As measured, CsBr (Pm-3m) has a band gap of 7.5 eV (mean value). Calculations on CsCl-type cesium bromide (#221) with evGW@r2SCAN yield a theoretical smallest direct gap of 7.846 eV. With M08-SO, we obtain for ordered Hg0.5Zn0.5Se0.125S0.125Te0.75 (#1) a theoretical smallest direct gap of 2.221 eV. With DFT-HSE06, we obtain for SnRaLiNaSe4 (#82) (-2.4% equibiaxial strain in (001)) a theoretical smallest direct gap of 3.043 eV, a median energy of the optical transitions of 6.513 eV, an energy relative to the unstrained cell of 6.745 meV/atom and a mean in-plane stress, positive in tension of -1.516 GPa. Calculations on PdGeS (#29) (+1.5% biaxial strain in (010), no Poisson relaxation) with DFT-HSE06 yield a theoretical smallest direct gap of 0.806 eV, a median energy of the optical transitions of 2.829 eV, an energy relative to the unstrained cell of 6.791 meV/atom and a mean in-plane stress, positive in tension of 4.194 GPa. When NaNbO3 (Pbcm) is measured, the smallest direct gap is 4.45 eV (295 K, spectroscopic ellipsometry). With MS0, we obtain for NaNbO3 (sodium niobate) (#99) a theoretical smallest direct gap of 3.042 eV. Calculations on Al3Ga3ScSb7 (#160) with vdW-DF2 yield a theoretical smallest direct gap of 0.280 eV. In the lab, unstrained Al2SiO5 (kyanite, P-1) shows a band gap of 9.4 eV (300 K, normal-incidence specular reflectance). Calculations on kyanite (Al2SiO5) (+1% equibiaxial strain in (001)) with SCAN (remark: doubtful: a label or description may not fit the structure that was computed) yield a theoretical smallest direct gap of 6.533 eV. Calculations on C10H10Cl4N2Pt (#12) (under 2 GPa) with HSE06+D3(BJ) yield a theoretical smallest direct gap of 2.136 eV. Calculations on InAl5P2As4 (#156) (uniaxial ε_[1-100] = +2%, ε_⊥ = 0) with vdW-DF-C09 yield a theoretical smallest direct gap of 1.216 eV. With GW (G0W0@HSE06), we obtain for Ba2PH (P4/nmm) a theoretical smallest direct gap of 1.651 eV. Calculations on LiO2I (#15) with HSEsol yield a theoretical smallest direct gap of 1.890 eV and a median energy of the optical transitions of 4.886 eV. Calculations on Cs2LiCoC6N6 (Fm-3m) with DD-r2SCANH yield a theoretical smallest direct gap of 9.428 eV. Calculations on CO2 (R-3m) (at 1.5 GPa) with rVV10 (remark: doubtful: two programs disagree under rVV10) yield a theoretical smallest direct gap of 7.239 eV. Calculations on B4NP2As (#156) (under 2.5 GPa) with r2SCAN0 yield a theoretical smallest direct gap of 1.410 eV. With r2SCAN+D3(BJ), we obtain for C18H15BrF3NO (#1) a theoretical smallest direct gap of 3.769 eV. Calculations on Ru2SrS6 (#162) with DFT-HSE06 yield a theoretical smallest direct gap of 1.343 eV.